[PET-MAD-S 1.6 (machine-learned potential)] cubic boron arsenide [F-43m, no. 216], uniaxial strain ε = -1.5% along [110]: mean lattice thermal conductivity at 300 K = 1205 W/(m K), mean lattice thermal conductivity at 300 K with a single isotope of each element = 1369 W/(m K); vs expt.: unstrained BAs (zincblende, F-43m): thermal conductivity 1260 W/(m K) (single crystal, 298 K, isotopically pure 10B, highest of many spots, time-domain thermoreflectance)
[DFT-PBEsol] zinc-blende BP [F-43m]: mean lattice thermal conductivity at 300 K = 504.6 W/(m K), mean lattice thermal conductivity at 300 K with a single isotope of each element = 564.6 W/(m K); vs expt.: thermal conductivity 490 W/(m K) (295 K, time-domain thermoreflectance)